Simulation summary

Ge3N4 (P31c), at 16 GPa / PET-MAD-S 1.6 (machine-learned potential) / cell volume per atom 11.4 A^3/atom
ordered SnS0.6Se1.4 (Cm) / PBE+D3(BJ) / ΔEf -0.42 eV/atom
Ni3IrSi8 (Cmmm) / GGA-PBEsol / electronic density of states near the Fermi level (within about 0.4 eV) 0.244 states/eV per atom
ordered In0.5Ga0.5As (R3m), at the lattice parameters of InGaP2 / GGA-PBE / average nearest-neighbor distance ⟨dNN⟩ 2.442 angstrom / average distance from the As site to its 4 nearest neighbors 2.490 angstrom
CuAu-I-type GaAs0.5Sb0.5, +2.4% equibiaxial strain in (001) / LDA / wavenumber of the lowest-lying optical phonon at the Brillouin zone centre (negative if imaginary) 61.08 cm-1
ordered Cd0.5Zn0.5Te (R3m), uniaxial [11-20] strain of -1% / bond-order (force field) / E_strain 0.291 meV per atom / uniaxial tensile stress (negative in compression) -0.378 GPa
Al6N5As (Pm) / GGA-PBE (remark: doubtful: it includes the strain energy of another functional's geometry) / ΔEf -1.09 eV/atom
MnNiTi2O6 (R3) / mBJ / computed band gap 1.75 eV
NbTaMnO6 (P42nm), at the lattice parameters of MgTaNbO6 / GGA-PBEsol / net magnetic moment μ 0.56 μB/atom
GeSi4 (R3m), +0.75% biaxial strain in the (0001) plane / Tersoff (force field) / cell volume per atom 20.7 A^3/atom
CuIn2Se3Br (P1), -1% uniaxial strain along [100] / GGA-PBE / CBM effective mass 0.16 m₀
Al2LuYO6 (P-3m1) / revTPSS / computed band gap 3.55 eV
Ti4MgO8 (R-3m), +0.5% equibiaxial strain in (0001) / GFN1-xTB (tight binding) / electronic density of states near the Fermi level (within about 0.4 eV) 0.643 states/eV per atom / E_strain 0.374 meV per atom / mean in-plane stress (negative in compression) 1.189 GPa
SnZnO3 (R3c), uniaxial [0001] strain of -0.75% / PET-OMAD-S (machine-learned potential) / cell volume per atom 11.2 A^3/atom
CoAgGe2 (Pmn21) / GGA-PBE / electronic density of states near the Fermi level (within about 0.2 eV) 0.521 states/eV per atom
Ge2SbScSe5, ultrathin sheet, biaxial in-plane strain ε = +2% / HSE / computed band gap 0.93 eV
Sn2CO2, ultrathin sheet, biaxial in-plane strain ε = +1.5% / r²SCAN / E_strain 3.624 meV per atom / average in-plane stress (tensile positive) 1.735 N/m
Nb3TiN2 (Imm2) / GGA-PBEsol / ΔEf -1.09 eV/atom
MoTa2NbS8 (P-6m2) / PBE+D3(BJ) (remark: doubtful) / electronic density of states near the Fermi level (within about 0.4 eV) 0.491 states/eV per atom
ordered NiSe0.25Te0.75 (P4mm) / MACE-MPA-0 (machine-learned potential) (remark: doubtful: it includes the strain energy of another functional's geometry) / ΔEf -0.20 eV/atom
Mo3P (I-42m), -3.6% (001) biaxial strain, out-of-plane dimension fixed / GGA-PBEsol / electronic density of states near the Fermi level (within about 0.4 eV) 0.625 states/eV per atom / E_strain 82.68 meV per atom / mean in-plane stress (negative in compression) -27.88 GPa
2H-WSe2 / GLLB-SC / hole conductivity effective mass (directional harmonic mean) 0.860 m₀; vs measured: WSe2 (single layer, P63/mmc): hole mass 0.54 m_e (monolayer, film, ARPES)
Si2GeC (Cm), uniaxial [010] strain of -1% / r²SCAN / computed band gap 0.00 eV
CoZnGe4 (I4/mcm) / GGA-PBE / net magnetic moment μ 0.00 μB/atom
Mn2Ta (P63/mmc), +0.8% equibiaxial strain in (0001) / WC / electronic density of states near the Fermi level (within about 0.4 eV) 1.427 states/eV per atom
Hg2ZnS3 (C2) / PBE+D3(BJ) / computed band gap 1.34 eV
Fe2NiPtB4 (Pm) / GGA-PBEsol / average distance from the Pt site to its 7 nearest neighbors 2.241 angstrom
MnPbS3 (P63mc) / LDA (remark: doubtful: it includes the strain energy of another functional's geometry) / ΔEf -0.53 eV/atom
Pb4C3Ge (P-43m) / LDA / cell volume per atom 19.8 A^3/atom
LaGeAs (I-4m2) / MACE-MPA-0 (machine-learned potential) / ΔEf -0.81 eV/atom
SnZrSr2O6 (I4/m) / GGA-PBEsol (remark: doubtful) / hole conductivity effective mass (directional harmonic mean) 2.362 m₀
Tl3AsSe3 (R3m) / GGA-PBE / computed band gap 0.77 eV; vs measured: band gap 1.3 eV